trigonal Al3Sr3Si2SbO14 (space group P321, No. 150), (0001)-plane biaxial strain: -1.5% | HSE06 | calculated smallest direct gap: 6.166 eV | energy relative to the unstrained cell: 3.697 meV/atom | mean in-plane stress, positive in tension: -2.909 GPa
33R-SiC (space group R3m, No. 160), (10-10)-plane biaxial strain: -2.4% | HSE06 | calculated smallest direct gap: 4.084 eV; vs experiment: unstrained SiC (3C, F-43m): smallest direct gap 6.0 eV (298 K)
Bi2O3 (space group P-421c), +1% biaxial strain in the (001) plane, other dimensions held | HSE06 | calculated smallest direct gap: 2.683 eV; vs experiment: unstrained Bi2O3 (β, tetragonal, P-421c): band gap 2.58 eV
rhombohedral Se (space group R-3, No. 148), at 4.5 gigapascals | rev-vdW-DF2 (remark: doubtful: two programs disagree under rev-vdW-DF2) | calculated smallest direct gap: 0.581 eV; vs experiment: Se (P3221) at ambient pressure: smallest direct gap 1.95 eV (at an unstated temperature)